RbBiRu2O6 (space group P4/mmm); SevenNet-l3i5 (machine-learned potential); ΔHf: -0.99 eV/atom
LaBiAl2O6 (space group I-42m); SevenNet-l3i5 (machine-learned potential) (remark: without LO-TO splitting); highest Γ-point phonon frequency: 717 cm-1
Pt4GeSi3 (space group Cmc2_1), biaxially strained by -0.5% in the (001) plane; r2SCAN; average DOS within approximately ±0.4 eV of the Fermi level: 0.240 states/eV per atom; strain energy per atom: 0.725 meV/atom; mean biaxial stress (tension positive): -1.416 GPa
indium monosulfide (space group R3m); PBE+D3(BJ); volume: 25.9 Å³ per atom; vs observed: InS (Pnnm): volume 23.29 Å³/atom (diffraction)
MnFePt2 (space group I-4m2), -0.5% strain applied along the [001] axis; PBE; volume: 14.3 Å³ per atom
cubic double perovskite Ba2BiSbO6; PBE; volume: 16.3 Å³ per atom; vs observed: volume 15.79 Å³/atom (diffraction)
Pb3Ti2SnO9 (space group P4mm); PBEsol (remark: doubtful); c lattice constant: 12.68 Å
ZrPdSn (space group F-43m), +1.5% biaxial strain in the (111) plane; MACE-MPA-0 (machine-learned potential); strain energy per atom: 6.075 meV/atom; mean biaxial stress (tension positive): 2.934 GPa
Ge5SSeTe3 (space group I4mm); PET-OMAD-S (machine-learned potential) (remark: without LO-TO splitting); highest Γ-point phonon frequency: 242 cm-1
LiAuSn2 (space group P-3m1); r2SCAN; average DOS within approximately ±0.2 eV of the Fermi level: 0.335 states/eV per atom; average Fermi velocity: 10.09 10⁵ m/s
TaNbC (space group P3m1); r2SCAN; ΔHf: -0.68 eV/atom
Cu2SiO4 (space group I4_1/amd); PBEsol (remark: doubtful); average DOS within approximately ±0.4 eV of the Fermi level: 0.274 states/eV per atom